{"formula": "alpha-strontium metasilicate", "xc": "vdW-DF-cx", "lattice constant a [Å]": 12.319, "lattice constant b [Å]": 7.136, "lattice constant c [Å]": 10.907, "cell angle β [degrees]": 111.55, "experiment": "a = 12.305, b = 7.129, c = 10.861 Å (single crystal, single-crystal diffraction, on the paper's own axes)"}
{"formula": "triiron silicide", "sg": "Fm-3m", "xc": "rev-vdW-DF2", "volume [Å³/atom]": 10.8, "experiment": "volume = 11.24 Å³/atom (diffraction)"}
{"formula": "GdScO3", "sg": "Pnma", "xc": "revPBE+D3", "lattice constant a [Å]": 5.744, "lattice constant b [Å]": 7.932, "lattice constant c [Å]": 5.471, "experiment": "a = 5.742, b = 7.926, c = 5.482 Å (diffraction, on the paper's own axes)"}
{"formula": "PbCuAsS3", "sg": "Pmn21", "xc": "LAK", "lattice constant a [Å]": 7.743, "lattice constant b [Å]": 8.400, "lattice constant c [Å]": 9.211, "experiment": "a = 7.634 Å (X-ray back-reflection, on the paper's own axes)"}
{"formula": "AuRbI3", "sg": "C2/m", "xc": "DFT-r2SCAN", "lattice constant a [Å]": 13.487, "lattice constant b [Å]": 7.990, "lattice constant c [Å]": 8.880, "cell angle β [degrees]": 117.89, "experiment": "a = 13.447, b = 7.873, c = 8.767 Å (single crystal, 200 K, single-crystal X-ray diffraction, on the paper's own axes)"}
{"formula": "L12 Ni3Fe", "sg": "Pm-3m", "xc": "MS2", "spin moment of Fe [μB]": 3.05, "spin moment of Ni [μB]": 0.86, "experiment": "ordered moment = 2.97 μB (Cu3Au type (L1_2), for Fe, 298 K, neutron diffraction and magnetization), ordered moment = 0.6 μB (for Ni, ordered alloy, neutron diffraction and magnetization)"}
{"formula": "KF", "sg": "Fm-3m", "xc": "r2SCAN+D4", "bulk modulus [GPa]": 36, "experiment": "bulk modulus = 29.3 GPa (carobbiite, static compression)"}
{"formula": "ferberite (FeWO4)", "sg": "P2/c", "xc": "r2SCAN0", "calculated least direct gap [eV]": 3.36}
{"formula": "fluorite-type LaH2", "sg": "Fm-3m", "xc": "vdW-DF2", "energy of formation [eV/atom]": -0.71, "experiment": "formation enthalpy = -190 kJ/mol"}
{"formula": "CuAu-type IrNb", "xc": "vdW-DF2", "energy of formation [eV/atom]": -0.56}
{"formula": "PdGd", "sg": "Cmcm", "xc": "r2SCANh", "energy of formation [eV/atom]": -0.88, "experiment": "formation enthalpy = -165 kJ/mol (by direct synthesis calorimetry)"}
{"formula": "La3S4", "sg": "I-43d", "xc": "DFT (LDA)", "energy of formation [eV/atom]": -2.29, "experiment": "formation enthalpy = -401 kcal/mol (298 K)"}